LaBiAl₂O₆ (I4mm)
functional: r2SCAN
me*: 0.35 m0

Hg₃Zn₂STe₄ (Cm)
functional: GW (G0W0@r²SCAN)
calculated band-gap energy: 0.6 eV

Ag₄CuAu₃Bi₄ (I-42m)
functional: PBEsol
calculated band-gap energy: 0.0 eV

BaScNi₂Si₂ (P4mm)
functional: PBEsol+DMFT
max. long-lived d moment (PM state): 0.063 μ_B
largest unscreened (instantaneous) d-shell local moment: 0.978 μ_B
quasiparticle mass renormalization: 1.105

ferroelectric sodium nitrite, 5 GPa
functional: PBEsol
remark: without LO-TO splitting
highest Γ-point phonon frequency: 1365 cm^-1
expt.: NaNO2 (Imm2) at ambient pressure: highest zone-centre phonon = 1327 cm⁻¹ (powder, Raman)

alumina (Al₂O₃) (R3m), ε_biax = +1.2% in the (10-10) plane
functional: PET-MAD-S 1.6+D3(BJ) (machine-learned potential)
atomic volume: 9 Å^3/atom
expt.: unstrained Al2O3 (R-3c): volume = 8.48 Å³/atom (diffraction)

InGaAlP₃ (P3m1), ε_biax = +1.5% in the (0001) plane
functional: PET-OMAD-S (machine-learned potential)
average lattice thermal conductivity at room temperature: 29.09 W/(m·K)
κL perpendicular to c at room temperature: 33.48 W/(m·K)
lattice contribution to the c-axis thermal conductivity at room temperature: 20.31 W/(m·K)
isotopically pure lattice thermal conductivity κ_pure at room temperature, averaged over x, y and z: 29.47 W/(m·K)

Sr₂H₃F (Pn-3m)
functional: PBEsol
bulk modulus K: 46 GPa

NaKInGaF₆ (F-43m), applied [001]–[110] shear of +4.5%
functional: PBEsol
calculated band-gap energy: 3.9 eV

Ti₃Ta₂Zn (Cmmm)
functional: PBEsol
remark: doubtful: the cells may differ in a second way, such as a distortion that only some of them made, so their differences needn't come from the stated change; without LO-TO splitting
highest Γ-point phonon frequency: 254 cm^-1

TiW3CN3 (P-6m2)
functional: PBEsol
electron-phonon resistivity at 300 K: 16 uOhm cm

AuPS₂ (Pm)
functional: BEEF-vdW
atomic volume: 25 Å^3/atom

Ba₃Sc₂ZrS₇O₂ (C2/m)
functional: r2SCAN
remark: doubtful: the cell and its end members may not have kept one structure
energy relative to the composition-weighted average of Ba₃Sc₂ZrO₉ and Ba₃Sc₂ZrS₉ in their P-3m1 forms: -53.18 meV/atom

PdNi₂Ga (P4/mmm)
functional: PBEsol
average DOS within approximately ±0.4 eV of the Fermi level: 0.962 states/eV per atom
spin polarization near the Fermi level: -30.78 %
VRH shear modulus G: 75.18 GPa
VRH Young's modulus: 200.2 GPa
maximum zone-centre vibrational frequency of the computational cell: 279.2 cm^-1
largest single-site spin moment (m_max): 0.359 μ_B

TiPtZnIn (F-43m)
functional: HSE06
elastic constant C44: 61.19 GPa
ν_VRH: 0.406

Ti₂CGe MAX phase (P6₃/mmc), ε_biax = +0.5% in the (10-10) plane
functional: r2SCAN
electron-phonon resistivity at 300 K: 19 uOhm cm
expt.: unstrained Ti2CGe (211 MAX phase, P63/mmc): resistivity = 30 μΩ cm (300 K)